First-principles data

- ScP₂S₄Br (P4/mmm, No. 123): DFT-LDA (remark: doubtful: it includes the strain energy of another functional's geometry) formation energy -0.64 eV/atom
- gray antimony (Sb), +2.4% uniaxial strain along [0001]: GGA-PBEsol volume 30.3 Å³/atom [lab value: unstrained Sb (R-3m): volume = 29.96 Å³/atom (4 K, diffraction)]
- titanium mononitride, -3% uniaxial strain along [001]: PET-OMAD-S (machine-learned potential) volume 9.1 Å³/atom [lab value: unstrained TiN (Fm-3m): volume = 9.49 Å³/atom (diffraction)]
- FeNiO₂ (Fd-3m, No. 227): r²SCAN (remark: not the ground state) density of states within about 0.4 eV of the Fermi level 0.587 states/eV per atom, spin polarisation near the Fermi level -99.96 %, largest spin moment on one atom 3.700 μB
- polar orthorhombic zirconium dioxide, -0.5% biaxial strain in the (001) plane: PET-OMAD-S (machine-learned potential) (remark: without LO-TO splitting) highest zone-center phonon 707 cm-1 [lab value: unstrained ZrO2 (monoclinic, P21/c): highest zone-centre phonon = 757 cm⁻¹ (highest Raman-active mode, Raman spectroscopy)]
- MnCoS₂ (R-3m, No. 166), +2% uniaxial strain along [0001]: GGA-PBEsol volume 13.6 Å³/atom
- Li₇TaO₆ (R3, No. 146): LAK hole mass (harmonic mean over directions) 1.201 m_e
- zinc-blende silicon carbide, -1% biaxial strain in the (111) plane: GFN1-xTB (tight binding) energy relative to the unstrained cell 3.520 meV/atom, mean in-plane stress, positive in tension -5.091 GPa
- Au₃In (Fm-3m, No. 225): PET-OMat-S (machine-learned potential) (remark: without LO-TO splitting) highest zone-center phonon 116 cm-1
- MgZnAl4O8 (Cm): rigid-ion Morse (force field) lowest optical phonon at the zone centre (negative if imaginary) 115.3 cm⁻¹
- MgZnCd₂O₄ (Cmc2₁, No. 36), -3.6% biaxial strain in the (010) plane, other dimensions held: CHGNet 0.3.0 (machine-learned potential) energy relative to the unstrained cell 26.77 meV/atom, mean in-plane stress, positive in tension -8.710 GPa
- Na₂Cu₂TeO₆ (C2/m, No. 12): r²SCAN calculated smallest direct gap 1.713 eV
- CoPdSi₂Ge₂ (R-3m, No. 166): PET-OMat-S (machine-learned potential) formation energy -0.25 eV/atom
- α-lead monoxide: DFT-LDA electron effective mass 0.32 m_e
- Mo₃SiC₄ (P-43m, No. 215): GGA-PBE density of states within about 0.2 eV of the Fermi level 0.672 states/eV per atom
- Mn3Co6Ga2Si (P-3m1): MACE-MPA-0 (machine-learned potential) volume 11.6 Å³/atom